Relaxed structures from a DFT study of Cu on Mg's site in MgO (Fm-3m)

They can include metastable forms and reference structures, such as a clean host or a free molecule. Learned potentials proposed many of the starting structures, and made any amorphous part.

A periodic cell (CuMg38O39, charge +3), relaxed in DD-RSH-CAM with forces of up to 0.15 eV/Å left:
78
Lattice="-6.306 4.204 6.306 -6.306 -6.306 4.204 6.306 4.204 6.306" pbc="T T T"
O 0.061 -0.052 1.882
O -2.081 -2.084 2.096
Mg -2.177 -0.002 2.112
Mg -4.193 -4.122 4.215
O -4.217 -2.092 4.213
Mg -2.103 -2.089 4.203
Mg -4.2 0.012 4.215
O -2.06 0.003 4.185
O -4.208 2.12 4.227
Mg -2.087 2.098 4.202
O 0.013 2.063 4.181
Mg 2.11 2.109 4.207
Mg 0.014 0.005 4.353
O -4.21 -4.222 6.294
Mg -6.293 -4.14 6.311
O -6.301 -2.128 6.301
Mg -4.179 -2.106 6.313
O -2.086 -2.098 6.305
Mg -6.291 -0.138 6.331
O -4.215 0.008 6.313
Mg -2.094 -0.003 6.328
O 0.011 -0.004 6.343
Mg -4.12 2.034 6.319
O -2.093 2.127 6.313
Mg 0.018 2.106 6.329
O 2.105 2.116 6.319
Mg -1.951 4.2 6.319
O -6.247 2.329 6.368
O -4.414 4.154 6.366
O -8.426 -2.111 8.448
Mg -6.29 -2.115 8.417
O -4.202 -2.105 8.416
Mg -2.141 -2.092 8.374
Mg -8.41 -0.006 8.423
O -6.3 0.003 8.395
Mg -4.189 0.001 8.424
O -2.097 0.007 8.413
Mg -0.002 0.044 8.385
O -4.199 2.117 8.411
Mg -2.086 2.107 8.425
O 0.01 2.116 8.434
Mg 2.1 2.108 8.42
O -2.091 4.215 8.399
Mg 0.019 4.217 8.423
O 2.106 4.213 8.405
Mg -6.293 2.035 8.482
Mg -4.119 4.204 8.492
Cu -0.114 -1.984 10.398
Mg 0.015 6.314 10.437
O -6.28 -2.099 10.511
Mg -4.25 -2.086 10.505
O -2.007 -2.079 10.497
O -0.014 -0.09 10.495
O -8.427 -0.034 10.512
Mg -6.289 0.006 10.521
O -4.198 0.001 10.517
Mg -2.137 0.047 10.506
O -6.304 2.131 10.501
Mg -4.188 2.109 10.52
O -2.083 2.118 10.527
Mg -0.006 2.167 10.5
O -4.214 4.213 10.522
Mg -2.084 4.226 10.539
O -2.068 6.321 10.542
O 0.008 4.254 10.562
Mg -8.405 0.007 12.608
O -6.301 0.027 12.614
Mg -4.195 0.001 12.606
O -2.072 -0.023 12.608
Mg -6.309 2.105 12.567
O -4.207 2.108 12.619
Mg -2.104 2.093 12.616
Mg -4.185 4.208 12.637
O -2.057 4.236 12.632
Mg -2.178 6.309 12.629
Mg -4.193 2.094 14.643
O -6.321 2.123 14.81
O -4.204 4.179 14.75
